Task: estimate the HSE06@PBE result for a HfY₂O₅(001) slab (#63) (10.9 Å slab).
Answer: ionization potential 5.63 eV

Task: estimate the AM05 result for a LuYO₃(11-20) slab (#194) (7.3 Å slab).
Answer: ionization potential 4.21 eV

Q: What does PBE give for a WSBr(001) slab (#216) (5.0 Å slab)?
A: The ionization potential is 4.40 eV.

Q: What does HSE06@PBE give for an atomically thin sheet of antimony sulfide (#12) (2L)?
A: The ionization potential is 6.27 eV.

Q: What does PBE+D3 give for a (110) film of InSb (about 9 Å thick, with As for the outermost Sb)?
A: The ionization potential is 4.73 eV.

Q: What does PBE give for a SnGe(11-20) slab (#156) (4.3 Å thick hydrogen-passivated film)?
A: The ionization potential is 4.89 eV.

Q: What does PBEsol give for a GaScN₂(11-20) slab (#156) (10.2 Å slab)?
A: The ionization potential is 4.16 eV.

Q: What does HSE06@PBE give for an atomically thin sheet of Mo₂SSe₃ (#10) (2L)?
A: The ionization potential is 5.55 eV.

Task: estimate the r2SCAN+D4 result for the (10-10) surface of In6AsP2Sb3 (P31m) (13.4 Å film).
Answer: ionization potential 4.90 eV

Q: What does LDA give for an atomically thin sheet of Bi₂Te₂Se (#166) (3L)?
A: The ionization potential is 5.24 eV.

When the (111) surface of Cu2O (Pn-3m) is measured, the ionisation energy is 5.54 eV (cuprite, simple cubic, (111) face, 300 K, photoemission with 6 eV laser light).
Task: estimate the HSE06 result for the (111) surface of Cu2O (Pn-3m) (7.5 Å film).
Answer: ionization potential 5.77 eV

Task: estimate the PBE result for an atomically thin sheet of Sb₂SeTe₂ (remark: doubtful).
Answer: ionization potential 4.87 eV

Task: estimate the PBE+D3(BJ) result for an atomically thin sheet of BiSbTe₃ (#10) (1-layer-thick film).
Answer: ionization potential 5.10 eV

Task: estimate the LDA result for a pyrite-type platinum diantimonide(001) slab (#205) (13.1 Å slab).
Answer: ionization potential 4.82 eV

Q: What does AM05 give for the (010) surface of HfSnS4 (Pc) (12.6 Å film)?
A: The ionization potential is 5.98 eV.

Task: estimate the PBEsol result for a γ-cuprous chloride(110) slab (7.5 Å slab).
Answer: ionization potential 5.29 eV

Task: estimate the WC result for an AlInScN₃(010) slab (#44) (6.7 Å slab).
Answer: ionization potential 4.46 eV

Task: estimate the PBE result for an Al₂PAs(11-20) slab (#160) (6.0 Å slab).
Answer: ionization potential 5.44 eV

Task: estimate the LDA result for an atomically thin sheet of CdSrBr₄.
Answer: ionization potential 7.55 eV

Q: What does PBE+D3(BJ) give for an atomically thin sheet of Sb₄Se₃Te₃ (#6) (1-layer-thick film) (remark: doubtful)?
A: The ionization potential is 5.42 eV.

Task: estimate the PBE result for an AuTeI(001) slab (#14) (7.1 Å slab).
Answer: ionization potential 5.68 eV

Q: What does r2SCAN+rVV10 give for a zinc-blende boron phosphide(110) slab (20.9 Å slab)?
A: The ionization potential is 5.69 eV.

Task: estimate the PBE result for a ZrSc₂CaO₆(010) slab (#14) (10.3 Å slab).
Answer: ionization potential 6.57 eV

Task: estimate the PW91 result for a SnGe₂SeTe₂(010) slab (#8) (6.3 Å slab).
Answer: ionization potential 4.86 eV